C-type Y2O3 | r²SCAN+rVV10 | calculated widest gap near the Fermi level 4.610 eV | calculated gap between filled and empty levels 4.610 eV; vs lab value: band gap = 5.6 eV (cubic)
wurtzite CdSe [P63mc], Ti substituting for Cd, 12.5% Ti | DFT-LDA (remark: doubtful: the moment doesn't fit the electron count, so bands are partly filled on this k-mesh) | calculated widest gap near the Fermi level 0.693 eV | calculated gap between filled and empty levels 0.000 eV; vs lab value: undoped CdSe (wurtzite, P63mc): band gap = 1.73 eV (at Γ)
rhombohedral RbYTl2Cl6 [R3] | DD-r²SCANH | calculated widest gap near the Fermi level 6.811 eV | calculated gap between filled and empty levels 6.811 eV
La2Sn2O7 [Fd-3m], Nb substituting for Sn, 1 in 8 | evGW@r²SCAN | calculated widest gap near the Fermi level 3.412 eV | calculated gap between filled and empty levels 1.741 eV; vs lab value: undoped La2Sn2O7 (cubic, Fd-3m): optical gap = 3.93 eV (hydrothermal powder, 13 nm crystallites, from absorption edge, UV-vis diffuse reflectance)
delafossite CuGaO2 [R-3m], Au substituting for Ga, 25% Au | rev-vdW-DF2 | calculated widest gap near the Fermi level 0.202 eV | calculated gap between filled and empty levels 0.202 eV; vs lab value: undoped CuGaO2 (R-3m): band gap = 2.55 eV (powder, optical absorption)
Rb2ScAgF6 [R-3], Ti substituting for Sc, 1 in 4 | r²SCANh | calculated widest gap near the Fermi level 2.618 eV | calculated gap between filled and empty levels 2.185 eV | net spin moment of the cell 1 μB | largest spin moment on one atom 0.784 μB
monoclinic RbSbO2 [C2/c] | DFT-LDA | calculated widest gap near the Fermi level 2.209 eV | calculated gap between filled and empty levels 2.209 eV
monoclinic CdHg3Zn2Te6 [Pm], point defect Se_Te (site 3 of 6), substituted fraction x = 1/12 | r²SCAN+rVV10 | calculated widest gap near the Fermi level 0.237 eV | calculated gap between filled and empty levels 0.237 eV
chalcopyrite ZnSiP2 [I-42d] | optB88-vdW | calculated widest gap near the Fermi level 1.423 eV | calculated gap between filled and empty levels 1.423 eV; vs lab value: band gap = 2.05 eV (chalcopyrite, single crystal, 298 K, approximate value)
4H-GeC | r²SCAN0 | calculated widest gap near the Fermi level 3.908 eV | calculated gap between filled and empty levels 3.908 eV
orthorhombic Ag3PSe4 [Pmn2_1], point defect Cu_P, substituted fraction x = 1/4 | TM | calculated widest gap near the Fermi level 0.628 eV | calculated gap between filled and empty levels 0.000 eV
tetragonal LiAgSO4 [I-4] | DD-r²SCANH | calculated widest gap near the Fermi level 6.930 eV | calculated gap between filled and empty levels 6.930 eV